- rhombohedral Li₂BeF₄ (FLiBe) (space group R3̄, #148): PET-MAD (a learned potential that was trained on r2SCAN), at its own relaxed structure and not DFT's volume 10.7 Å^3/atom; vs measured: volume = 10.82 Å³/atom (diffraction)
- cubic perovskite rubidium cobalt fluoride, at the r2SCAN+U geometry: r2SCAN+U with independent particles and r2SCAN+U's gap ion-clamped dielectric constant 2.48; vs measured: electronic permittivity = 2.18 (infrared reflectivity fit)
- alpha-titanium aluminum carbide 312: RPBE (remark: without LO-TO splitting) highest optical phonon frequency at Γ 643 cm⁻¹; vs measured: highest zone-centre phonon = 658 cm⁻¹ (Raman scattering)
- spinel LiTi₂O₄: r2SCAN+rVV10 Ti spin magnetic moment m_s 0.20 Bohr magnetons
- triclinic Tl₄Ta₂S₁₁ (space group P1̄, #2), geometry from r2SCAN plus rVV10 nonlocal correlation: evGW0 calculated smallest direct gap 2.66 eV
- D03 Fe₃Ga: r2SCAN+D3 Fe spin magnetic moment m_s 2.68 Bohr magnetons; vs measured: ordered moment = 2.5 μB (for Fe)
- CaO (calcium oxide): GGA-PBE (remark: of the electrons alone, at long wavelengths) real part of the refractive index 1.95, double refraction 0.000; vs measured: refractive index = 1.837 (single crystal, at 589 nm, 298 K)
- orthorhombic InI (indium(I) iodide) (space group Cmcm, #63), geometry from r2SCAN plus rVV10 nonlocal correlation: r2SCAN with spin-orbit coupling (remark: by independent particles and with the shift to HSE06's gap, at long wavelengths) real part of the refractive index 3.01, double refraction 0.241
- L21 Co₂FeGe: HSE formation enthalpy -0.29 eV per atom; vs measured: formation enthalpy = -46 kJ/mol, or -0.12 eV per atom (give or take 0.022, at 298 K, by direct synthesis calorimetry)
- CsCl-type ScIr: BLYP net spin moment 0.00 μB per atom
- Nowotny–Juza lithium zinc phosphide: BLYP calculated band gap 1.17 eV; vs measured: band gap = 2.04 eV (direct)
- scheelite-type europium(II) tungstate: PBE0 calculated smallest direct gap 2.96 eV
- CdCl2-type NiCl2 (space group R-3m): revTPSS (remark: it relaxed far from the starting structure) formation enthalpy -0.67 eV per atom; vs measured: formation enthalpy = -75.5 kcal/mol (298 K)
- NdPt2 (space group Fd-3m): vdW-DF-cx lattice parameter a 7.710 angstrom; vs measured: a = 7.694 Å (C15 Cu2Mg type)
- Tl₃AsS₄ fangite: r2SCAN+rVV10, corrected for spin-orbit coupling calculated band gap 1.60 eV; vs measured: band gap = 1.8 eV
- rutile CrO2 (space group P42/mnm): MS2 net spin moment 0.67 μB per atom; vs measured: saturation moment per atom = 0.67 μB (approximate)